compound; symmetry; case; experiment; functional; remark; result
C2HCl5; Pnma, orthorhombic; under 0.5 GPa; -; rVV10; -; calculated smallest direct gap 4.128 eV
WY2; I4/mmm, tetragonal; under 2 GPa; -; SevenNet-0 (machine-learned potential); -; lowest optical phonon at the zone centre (negative if imaginary) 71.98 cm⁻¹
Ti2LuYO6; P-3m1, trigonal; -; -; PBEsol; -; volume 12.3 Å³/atom
Hg3SeTe2; I-4m2, tetragonal; +2.4% shear deformation between [100] and [001]; -; PBEsol; -; "energy relative to the unstrained cell 1.155 meV/atom; shear stress 0.477 GPa"
SnMg4Se5; R-3m, rhombohedral; -; -; HSE06; -; calculated smallest direct gap 2.003 eV
Hf2VSSe5; Cm, monoclinic; -; -; rev-vdW-DF2; -; volume 22.6 Å³/atom
SnCuYS3; P21/m, monoclinic; (001) plane strained biaxially by -1.5%; -; HSE06; -; calculated band gap 2.07 eV
Sc3Co2Al4; P-6; spins ferromagnetic; -; MS0; -; energy of formation -0.54 eV/atom
CuInSnTeSe3; P1; -1.2% uniaxial strain along [010]; -; HSE06; -; "lattice constant a 5.775 Å; lattice constant b 5.846 Å; lattice constant c 7.090 Å; density 5.507 g/cm³; mean distance to the nearest neighbour 2.525 Å; shortest distance from Cu to its first shell of neighbours 2.470 Å"
ZnCdSe2; P3m1, trigonal; -3.6% equibiaxial strain in (0001), other strain components zero; -; Stillinger-Weber (force field); -; lowest optical phonon at the zone centre (negative if imaginary) 77.73 cm⁻¹
MnMgCl6; P312, trigonal; -; -; PBEsol+DMFT; -; "largest lasting moment of a d shell in the paramagnet 3.163 μB; largest instantaneous moment of a d shell 3.375 μB"
As4GeS8; F-43m, cubic; under 1.5 GPa; -; rSCAN; -; "onset of strong absorption (10 per μm) 1.873 eV; reflectance at 589 nm 38.35 %; refractive index at 589 nm 4.111; extinction coefficient at 589 nm 0.743; refractive index at 193 nm 1.643; extinction coefficient at 193 nm 2.184"
Zn3CoLa; Pm-3m, cubic; under 10 GPa; -; WC; -; net moment 0.00 μB/atom
Cu3Na2RbP2; R-3m, rhombohedral; -; -; PBEsol+D3(BJ); doubtful: the gap is so narrow that the bands may be inverted; hole mass (harmonic mean over directions) 0.159 m_e
quartz (SiO2); P3221, trigonal; +3.6% shear deformation between [11-20] and [0001]; unstrained SiO2 (α-quartz, P3121): refractive index = 1.5442 (at 589.2 nm); PBEsol; -; "onset of strong absorption (10 per μm) 7.510 eV; reflectance at 589 nm 5.394 %; refractive index at 589 nm 1.605; extinction coefficient at 589 nm 0.000; refractive index at 193 nm 1.813; extinction coefficient at 193 nm 0.002"
GaHg2LiTe4; I-42m, tetragonal; -; -; r2SCAN; -; energy of formation -0.47 eV/atom
Ni2Pd; P-3m1, trigonal; -; -; LDA; -; net moment 0.52 μB/atom
Zn5Ag; Cmmm, orthorhombic; -; -; LDA; -; "transverse speed of sound in a polycrystal 1.782 km/s; elastic Debye temperature 252.7 K"
CuGe2O5; P-1, triclinic; constrained to the CdGe2O5 lattice; -; r2SCAN; -; net moment 0.12 μB/atom
Ga2In4Se5S; P3m1, trigonal; under 4 GPa; -; rev-vdW-DF2; -; volume 24.9 Å³/atom
SnPdU; P6/mmm, hexagonal; -; -; HSE06; -; volume 20.2 Å³/atom
La2RhPdB2N2; P-4m2; -; -; PET-OMat-S (machine-learned potential); without LO-TO splitting; top optical phonon 1008 cm-1
C12H4F4Cl2Se2; P-1, triclinic; -; -; r2SCAN+D3(BJ)+SOC; doubtful; hole mass (harmonic mean over directions) 1.051 m_e
Ga2Cu4NbSc; P4/mmm, tetragonal; -; -; PBEsol; -; "density 7.738 g/cm³; mean distance to the nearest neighbour 2.605 Å; lattice constant a 4.207 Å; lattice constant c 6.444 Å; mean distance from the Nb site to its 14 nearest neighbours 2.881 Å"
Mg2SrSb2O8; R-3, rhombohedral; (0001) plane strained biaxially by +1.5%; -; HSE06; -; strain normal to the (0001) plane -2.069 %
BaTiO3; Amm2; +3.6% shear strain between [001] and [010]; -; r2SCAN; doubtful; hole mass (harmonic mean over directions) 1.262 m_e
WMo3Mg4N8; Imm2, orthorhombic; (001) plane strained biaxially by -3%; -; PBEsol; -; "hole mass (harmonic mean over directions) 0.351 m_e; energy relative to the unstrained cell 34.77 meV/atom; mean in-plane stress, positive in tension -20.14 GPa"
Zn2LuSbO6; R3, rhombohedral; -; -; PBEsol; -; mean electron mass 0.27 m_e
SnGeS3; -; nanosheet, strained +2% along both in-plane axes; -; r2SCAN; -; "mean distance to the nearest neighbour 2.293 Å; height between the outermost atoms 7.057 Å; shortest distance from S to its first shell of neighbours 2.199 Å; longest distance from S to its first shell of neighbours 2.246 Å"
Ni3Sb2; Ibam, orthorhombic; (001) plane strained biaxially by +1%; -; r2SCAN; -; "density of states within about 0.2 eV of the Fermi level 0.443 states/eV per atom; energy relative to the unstrained cell 1.837 meV/atom; mean in-plane stress, positive in tension 1.841 GPa"
Tl5Ir2Ba; Immm, orthorhombic; under 1.5 GPa; -; r2SCAN; -; calculated band gap 0.00 eV
B2 AlRu; Pm-3m, cubic; -; band gap = 0 eV (metallic, no gap); PBEsol; -; calculated band gap 0.00 eV